compound & space group & method & remark & magnetic moment [Bohr magnetons per atom] & experimental value \\
\hline
L10 FeNi & - & DFT-r2SCAN & - & 1.72 & Fe0.5Ni0.5 (alloy, Fm-3m): saturation moment per atom = 1.69 μB (experimental value quoted from Swartzendruber et al.) \\
V5MnRu6 & Cmmm & WC & not the ground state & 0.42 & - \\